First-principles data

[r²SCAN] Cd2B2SiO7 (No. 113) (remark: doubtful): hole effective mass (harmonic mean over directions) = 3.941 m₀
[GGA-PBEsol] MnCrV8 (No. 12) (remark: without LO-TO splitting): highest Γ-point phonon frequency = 315 cm-1
[HSE] NiVBaP2 (No. 119): calculated E_g = 0.00 eV
[r²SCAN] Co2Nb (No. 194), under biaxial strain of -0.8% in the (0001) plane (remark: doubtful): total magnetic moment per atom = 0.85 Bohr magnetons per atom
[PET-OMat-S (machine-learned potential)] delta-Ga3Ni5: volume per atom = 11.9 Å³ per atom [experiment: volume 11.92 Å³/atom (diffraction)]
[MACE-MPA-0 (machine-learned potential)] PbSn2Mg2Te5 (I4mm), +2% uniaxial strain along [110]: volume per atom = 31.7 Å³ per atom
[vdW-DF2] Ta3Si5C8 (No. 156) (remark: doubtful: it includes the strain energy of another functional's geometry): formation energy from the elements = -0.01 eV/atom
[rev-vdW-DF2] CaPS3 (No. 148), +4.5% uniaxial deformation along [1-100]: E_strain = 8.237 meV atom⁻¹, tension-positive uniaxial stress = 2.480 GPa
[HSE] Re2YLaCSi2 (No. 8): formation energy from the elements = -0.65 eV/atom
[GGA-PBEsol] B2SbAs (No. 8), +2% uniaxial deformation along [100]: volume per atom = 15.9 Å³ per atom
[r²SCAN] BaMgCu2P2 (P-3m1): volume per atom = 18.7 Å³ per atom
[GGA-PBEsol] SnSr3Se (No. 221): longitudinal sound velocity v_l (polycrystalline) = 3.745 km s⁻¹, transverse elastic wave velocity in the polycrystal = 2.202 km s⁻¹, Debye temperature (elastic) = 216.7 K
[r²SCAN] MnAg2I6 (No. 225): total magnetic moment per atom = 0.35 Bohr magnetons per atom
[r²SCAN] Ta3W13 (Amm2): density of states within about 0.4 eV of the Fermi energy = 0.362 states/eV per atom
[GGA-PBEsol] Rh2RuHf3 (No. 123), at 4 GPa: volume per atom = 16.4 Å³ per atom
[rSCAN] AlRuCrHf (No. 216), under biaxial strain of +0.8% in the (111) plane: maximum local spin moment = 3.267 μ_B
[r²SCAN] antifluorite potassium hexabromoosmate(IV), +2% uniaxial deformation along [111]: lattice parameter a = 10.38 Å, crystallographic density D_x = 4.436 g/cc, mean nearest-neighbour distance = 2.748 Å, shortest Os–X distance (X in the first shell) = 2.492 Å, longest Os bond length in the first coordination shell = 2.492 Å, avg. transverse strain ε_T = -0.432 % [experiment: unstrained K2OsBr6 (K2PtCl6 type (J1_1), Fm-3m): a = 10.32 Å]
[GGA-PBEsol] magnesium orthogermanate (No. 12): transverse elastic wave velocity in the polycrystal = 3.966 km s⁻¹, Debye temperature (elastic) = 613.2 K [experiment: Mg2GeO4 (olivine structure, Pnma): transverse speed of sound 4.4 km/s (polycrystal, bulk density 4.028 g/cm3)]
[vdW-DF2] AlScGa2O6 (No. 12): hole effective mass (harmonic mean over directions) = 1.185 m₀
[PET-OMAD-S (machine-learned potential)] Ag2BaSiSe2Te2 (No. 42): volume per atom = 28.0 Å³ per atom
[GGA-PBEsol] ZrTiGe2Se2 (P4mm): bulk modulus K = 119 GPa
[SOGGA11] PdCo3V2 (No. 5), in the V2Co3Ni lattice: total magnetic moment per atom = 0.24 Bohr magnetons per atom
[r²SCANh] C9H8BrNO2 (No. 2), at 8 GPa: calculated minimum direct energy gap = 2.140 eV
[r²SCAN] Ti4Mn3Rh (P4/mmm), -1.5% uniaxial strain along [110]: calculated E_g = 0.00 eV